Computed values

TiHf$_{2}$S$_{2}$Se$_{4}$ (C2) | r²SCAN+rVV10 (remark: without LO-TO splitting) | highest optical phonon frequency at Γ 311 cm⁻¹
SiSbTe3 (P21/m) | HSE06 (remark: doubtful: it includes the strain energy of another functional's geometry) | formation energy per atom 0.02 eV per atom
potassium lanthanum sulfide (KLaS$_{2}$) (R$\bar{3}$m), +3% uniaxial strain along [1-100], other dimensions held | DD-RSH-CAM+SOC | calculated band-gap energy 4.24 eV [observed: KLaS2 (R-3m): optical gap 3.82 eV (at room temperature, from the photoluminescence excitation spectrum, on a lightly Eu-doped single crystal)]
CeOHI (R-3m) | HSE06+D3(BJ) | second-order elastic constant C$_{13}$ 17.35 GPa | second-order elastic constant C$_{33}$ 70.28 GPa | second-order elastic constant C$_{44}$ 16.17 GPa | isotropic Poisson ratio (VRH) 0.239